Ag<sub>3</sub>Cu<sub>4</sub>Hf<sub>4</sub>Pd (Fmm2) was studied in rev-vdW-DF2, where its computed bandgap equals 0.00 eV. Measurements on InP (P63mc) find a band gap of 1.42 eV (nanostructure, 300 K, photoluminescence). Within RS-DDH, wurtzite InP (P6<sub>3</sub>mc) (under biaxial strain of -2.4% in the (10-10) plane) is found to have a computed bandgap of 1.35 eV. Ag2CoSnS4 (I-4) (-0.5% biaxial strain in the (001) plane) was studied in PBEsol+DMFT, where its computed bandgap equals 1.04 eV. YTi2N3 (I4/mmm) (on the lattice of YZr2N3) was studied in DFT-r2SCAN, where its computed bandgap equals 0.00 eV.